{"formula": "Sr4As2O", "sg": "I4/mmm", "xc": "HSE06@PBE", "computed band gap [eV]": 1.98}
{"formula": "ordered Si0.5Ge0.5", "sg": "No. 40", "case": "uniaxial [100] strain of +1.6%", "xc": "PBEsol", "ΔE vs. the undeformed cell [meV atom⁻¹]": 2.372, "uniaxial normal stress (compression negative) [GPa]": 2.195}
{"formula": "ordered Hf0.2Zr0.8N", "sg": "No. 87", "case": "biaxial ε∥ = +1.2%, (100) plane", "xc": "PBE", "DOS within ~0.2 eV of EF [states/eV per atom]": 0.347, "ΔE vs. the undeformed cell [meV atom⁻¹]": 5.160, "avg. in-plane stress (+ = tension) [GPa]": 5.910}
{"formula": "Cs2SnGeCl6", "sg": "No. 6", "xc": "PBE0@PBE", "computed band gap [eV]": 5.11}
{"formula": "Na3Ag2", "sg": "No. 123", "case": "2 GPa", "xc": "PBEsol", "DOS within ~0.2 eV of EF [states/eV per atom]": 0.271}
{"formula": "ordered Ta0.5Nb0.5Te4", "sg": "No. 89", "xc": "MACE-MPA-0 (machine-learned potential)", "compression modulus [GPa]": 42}
{"formula": "MnMoSi2", "sg": "No. 4", "xc": "MACE-MPA-0 (machine-learned potential)", "lowest zone-centre optic mode frequency (negative when imaginary) [cm⁻¹]": 131.6}
{"formula": "HfSnMoS6", "case": "freestanding sheet", "xc": "HSE06", "remark": "doubtful: the step to a band edge, which was taken from another method's bands, may not hold here", "VBM depth below vacuum [eV]": 5.95}
{"formula": "T-lanthanum copper oxide", "sg": "No. 139", "xc": "MACE-MPA-0 (machine-learned potential)", "atomic volume [Å3/atom]": 14.7, "measured": "La2CuO4 (Cmce): volume 13.58 Å³/atom (diffraction)"}
{"formula": "Ga5AlP6", "sg": "No. 6", "case": "biaxial ε∥ = +1.5%, (001) plane", "xc": "PBEsol", "atomic volume [Å3/atom]": 20.6}
{"formula": "NaTlO", "sg": "No. 186", "case": "biaxial ε∥ = -0.5%, (0001) plane", "xc": "PBEsol", "lattice strain Δd/d0 of the (0001) planes [%]": 0.148}
{"formula": "Sc5AlN6", "sg": "No. 12", "xc": "PBE", "minimum distance from Sc to its nearest neighbors [Å]": 2.211, "largest Sc–ligand distance in the first coordination shell [Å]": 2.271}
{"formula": "ScAl5N6", "sg": "R32", "xc": "LDA", "computed band gap [eV]": 2.73}
{"formula": "Pb2HfTiO6", "sg": "No. 99", "xc": "PBE", "compression modulus [GPa]": 91}
{"formula": "Na5Cl4Br", "sg": "R-3m", "case": "+2.4% biaxial strain in the (11-20) plane", "xc": "PBEsol", "c-axis lattice parameter [Å]": 50.35, "crystallographic density Dx [g/cc]": 2.371, "⟨dNN⟩ [Å]": 2.839, "minimum distance from Br to its nearest neighbors [Å]": 2.939, "largest Br–ligand distance in the first coordination shell [Å]": 2.978, "lattice strain Δd/d0 of the (11-20) planes [%]": -1.637}
{"formula": "CdMg3SSe3", "sg": "No. 160", "xc": "HSE06@PBE", "computed band gap [eV]": 3.01}
{"formula": "LaRu3Pb2", "sg": "P6/mmm", "case": "at 6 GPa", "xc": "PBEsol", "atomic volume [Å3/atom]": 19.7}
{"formula": "HoNiSn", "sg": "Pnma", "xc": "PBE", "enthalpy of formation [eV/atom]": -0.67}
{"formula": "CoPdNi", "sg": "No. 156", "case": "biaxial ε∥ = -2%, (11-20) plane", "xc": "PBE", "atomic volume [Å3/atom]": 12.3}
{"formula": "In3GaSe3S", "case": "freestanding sheet, +1.5% in-plane biaxial strain", "xc": "PET-MAD-S 1.6 (machine-learned potential)", "ΔE vs. the undeformed cell [meV atom⁻¹]": 3.503, "mean in-plane stress (σxx + σyy)/2 (negative in compression) [N/m]": 1.084}
{"formula": "β-trigermanium tetranitride", "case": "P63 starting geometry", "xc": "PBE0", "computed band gap [eV]": 3.98}
{"formula": "molybdic anhydride", "case": "freestanding sheet, +1.5% in-plane biaxial strain", "xc": "PBEsol", "remark": "doubtful", "computed band gap [eV]": 1.88}
{"formula": "AuSn", "sg": "No. 221", "xc": "MACE-MPA-0 (machine-learned potential)", "enthalpy of formation [eV/atom]": -0.06, "measured": "AuSn (Δ, P63/mmc): formation enthalpy -30.45 kJ/mol (273 K)"}
{"formula": "B2NP", "sg": "No. 8", "case": "biaxial ε∥ = -1.5%, (001) plane", "xc": "GFN1-xTB (tight binding)", "atomic volume [Å3/atom]": 8.7}
{"formula": "PtCu", "sg": "R-3m", "xc": "EAM (force field)", "atomic volume [Å3/atom]": 13.3}
{"formula": "Ba2ZrRuO6", "sg": "No. 225", "xc": "SevenNet-l3i5 (machine-learned potential)", "compression modulus [GPa]": 156}
{"formula": "Mn2ZrTiO6", "sg": "R3", "case": "+1.2% biaxial strain in the (0001) plane", "xc": "HSE06", "remark": "not the ground state", "computed band gap [eV]": 2.35}
{"formula": "rubidium hexafluoroplatinate(IV)", "sg": "No. 164", "xc": "HSE06", "computed lowest direct bandgap [eV]": 4.799}
{"formula": "HfPd2Te4Se2", "sg": "No. 156", "case": "biaxial ε∥ = -1.6%, (0001) plane", "xc": "rSCAN", "DOS within ~0.2 eV of EF [states/eV per atom]": 0.456}
{"formula": "CuInSSe", "sg": "I212121", "case": "-3% biaxial strain in the (001) plane", "xc": "LDA", "largest Se–ligand distance in the first coordination shell [Å]": 2.561, "lattice strain Δd/d0 of the (001) planes [%]": 3.997}
{"formula": "TaNb5N6", "sg": "C2/m", "xc": "PET-MAD-S 1.6 (machine-learned potential)", "compression modulus [GPa]": 259}
{"formula": "2H-AgCoO2", "sg": "P63/mmc", "xc": "LDA+U", "atomic volume [Å3/atom]": 10.3}